{"formula": "cubic Pb₂LaNbO₆", "sg": "Fm3̄m", "case": "using the Ba₂LaNbO₆ cell parameters", "xc": "DFT (PBE)", "computed smallest direct gap [eV]": 1.682}
{"formula": "Mg2SiSe6S", "case": "sheet", "xc": "vdW-DF", "computed smallest direct gap [eV]": 1.436}
{"formula": "layered hexagonal aluminum nitride", "case": "+1.5% biaxial strain parallel to (101̄0), zero out-of-plane strain", "observed": "AlN (F-43m): smallest direct gap 5.93 eV (film, spectroscopic ellipsometry)", "xc": "GW (G0W0@PBE)", "computed smallest direct gap [eV]": 4.439}
{"formula": "rhombohedral Zn₂AsBr", "sg": "R3m", "case": "+1.5% shear, axes [0001] and [11̄00]", "xc": "HSE06 hybrid DFT", "computed smallest direct gap [eV]": 0.289}
{"formula": "rhombohedral InGaO₃", "sg": "R3̄", "case": "under uniaxial strain of +1.6% in the [0001] direction, other dimensions fixed", "observed": "unstrained InGaO3 (β-Ga2O3 type, C2/m): band gap 3.3 eV (approximate)", "xc": "DFT (PBE)", "computed smallest direct gap [eV]": 1.799}
{"formula": "tetragonal Ga₄PAs₃", "sg": "I4̄2m", "case": "biaxially strained by -1.5% in the (001) plane", "observed": "Ga4PAs3 (alloy, F-43m): band gap 1.72 eV (film, photoluminescence)", "xc": "HSE06@PBE", "computed smallest direct gap [eV]": 1.305}
{"formula": "InGa2N3", "sg": "P3m1", "case": "+1% biaxial strain in the (0001) plane", "xc": "PBE+D3(BJ)", "computed smallest direct gap [eV]": 0.555}
{"formula": "tetragonal GeSiS₄", "sg": "I4̄", "case": "-1.5% strain applied along the [001] axis", "xc": "PBE0@PBE", "computed smallest direct gap [eV]": 4.367}
{"formula": "triclinic BaCdAs₂O₇", "sg": "P1̄", "xc": "DFT (PBEsol)", "computed smallest direct gap [eV]": 2.685}
{"formula": "orthorhombic Cd₄HgSe₅", "sg": "Imm2", "xc": "r2SCAN meta-GGA", "computed smallest direct gap [eV]": 0.635}
{"formula": "tetragonal magnesium oxide (MgO)", "sg": "P4₂/mnm", "observed": "MgO (rock-salt, Fm-3m): band gap 7.8 eV (approximate)", "xc": "GW (G0W0@PBE)", "computed smallest direct gap [eV]": 5.903}
{"formula": "monoclinic BiGaO₃", "sg": "C2/m", "case": "+1.6% strain applied along the [001] axis", "xc": "HSE06@PBE", "computed smallest direct gap [eV]": 2.914}
{"formula": "rock-salt AgBr", "sg": "Fm-3m", "case": "+1% biaxial strain in the (111) plane, other dimensions held", "observed": "unstrained AgBr (phase not stated): smallest direct gap 4.44 eV (4.2 K, exciton peak plus binding energy, optical absorption)", "xc": "AM05", "computed smallest direct gap [eV]": 2.692}
{"formula": "trigonal AlB₂N₂P", "sg": "P3m1", "xc": "PBE0", "computed smallest direct gap [eV]": 3.156}
{"formula": "tetragonal TiZrO₄", "sg": "I4̄m2", "case": "using the HfZrO₄ cell parameters", "observed": "unstrained TiZrO4 (alloy, Pbcn): band gap 3.65 eV (diffuse reflectance at room temperature)", "xc": "PBE0", "computed smallest direct gap [eV]": 4.422}
{"formula": "orthorhombic KLiTa₂O₆", "sg": "Cmmm", "xc": "HSE06@PBE", "computed smallest direct gap [eV]": 4.065}
{"formula": "Al3PAsSb", "sg": "P3m1", "xc": "DFT (PBE)", "computed smallest direct gap [eV]": 0.623}
{"formula": "InAlO3", "sg": "R3c", "xc": "DFT (PBE)", "computed smallest direct gap [eV]": 2.279}
{"formula": "rhombohedral Mg₂SnGeO₆", "sg": "R3", "xc": "PBEsol0", "computed smallest direct gap [eV]": 5.076}
{"formula": "trigonal ScInN₂", "sg": "P3̄m1", "case": "-2.4% strain applied along the [0001] axis", "xc": "DFT (PBEsol)", "computed smallest direct gap [eV]": 1.185}
{"formula": "wurtzite AlP", "sg": "P63mc", "observed": "AlP (F-43m): smallest direct gap 3.6 eV (298 K, at zone centre)", "xc": "GW (G0W0@PBEsol)", "computed smallest direct gap [eV]": 3.326}
{"formula": "hexagonal boron nitride (BN)", "sg": "P6̄m2", "case": "+4.5% biaxial strain parallel to (0001), zero out-of-plane strain", "observed": "BN (hexagonal layered, P63/mmc): smallest direct gap 6.36 eV (film, 300 K, photocurrent excitation spectroscopy)", "xc": "HSE06@PBE", "computed smallest direct gap [eV]": 5.482}
{"formula": "tetragonal Ge₂CO₂", "sg": "I4̄m2", "case": "biaxially strained by -0.5% in the (001) plane", "xc": "DFT-LDA", "computed smallest direct gap [eV]": 1.495}
{"formula": "MgZn3O4", "sg": "Cm", "case": "at 7.5 GPa", "observed": "Mg0.25Zn0.75O (alloy, wurtzite, P63mc): band gap 3.8 eV (film, 300 K, optical absorption)", "xc": "HSE06@PBE", "computed smallest direct gap [eV]": 3.277}